Computed values

compound & symmetry & system & measured & theory & remark & volume [Å³ per atom] \\
\hline
Ag$_2$AuSr & R3m, #160 & - & - & DFT (PBEsol) & - & 23.8 \\
TaAl3 & Pm-3m & - & TaAl3 (I4/mmm): volume = 15.75 Å³/atom (293 K, diffraction) & LAK & - & 15.9 \\
O$_6$SrTa$_2$ & C2/m, #12 & - & O6SrTa2 (Pnma): volume = 13.12 Å³/atom (diffraction) & Hartree-Fock & - & 15.1 \\
AsCaCdSbSr & Cmc2$_1$, #36 & ε_[100] = +1%, uniaxial & - & DFT (PBEsol) & - & 28.5 \\
BaPdH2 & R-3m & - & - & DFT (PBEsol) & - & 19.1 \\
Sb2OSe2 & Cmc21 & - & - & SevenNet-l3i5 (machine-learned potential) & - & 24.7 \\
HfMgN$_2$ & R$\bar{3}$m, #166 & - & - & B1WC & - & 11.0 \\
TiV2C & Cmcm & - & - & r2SCAN+SOC & - & 11.5 \\
Bi$_2$S$_2$Se & R$\bar{3}$m, #166 & - & - & r2SCAN+D3(BJ) & - & 27.1 \\
AsOS$_2$Sb & P4/nmm, #129 & - & - & HSE06+D3(BJ) & - & 17.8 \\
Ca$_3$Cl$_3$SSe$_2$Tl$_3$ & Cm, #8 & - & - & r2SCAN+rVV10 & - & 28.7 \\
AlCo$_3$ & I4/mmm, #139 & - & - & HSEsol & doubtful & 11.4 \\
MoRh2Zn & I4/mmm & - & - & WC & - & 13.9 \\
Co$_2$In$_3$ & P$\bar{3}$m1, #164 & - & - & DFT (PBEsol) & - & 17.1 \\
I$_4$K$_2$NaTl & P2/m, #10 & - & - & r2SCAN meta-GGA & - & 42.0 \\
PtSe$_2$ & R$\bar{3}$m, #166 & at p = 0.5 GPa & PtSe2 (P-3m1) at ambient pressure: volume = 20.18 Å³/atom (diffraction) & optB88-vdW & - & 23.1 \\
CGeW$_2$ & P6$_3$/mmc, #194 & - & - & optB88-vdW & - & 13.6 \\
Bi$_2$CoO$_6$ & P$\bar{3}$1m, #162 & ε_[0001] = +1.6%, uniaxial & - & r2SCAN meta-GGA & - & 12.7 \\
AgAl$_6$Sr & P4/mmm, #123 & - & - & r2SCAN-L & - & 20.6 \\
3R-MoSe$_2$ & R3m, #160 & ε_[11$\bar{2}$0] = -0.75%, uniaxial & - & r2SCAN+D3(BJ) & - & 20.4 \\
Cd$_5$S$_4$Se$_2$Zn & Pmm2, #25 & - & - & BEEF-vdW & - & 26.8 \\
Pb$_3$S$_2$Se & C2/c, #15 & - & - & r2SCAN+rVV10 & - & 27.1 \\
AuPd$_4$ & I4/mmm, #139 & - & - & r2SCAN+SOC & - & 15.5 \\
GaInO$_4$Zn & R3m, #160 & +2% (0001) biaxial strain & - & r2SCAN meta-GGA & - & 12.0 \\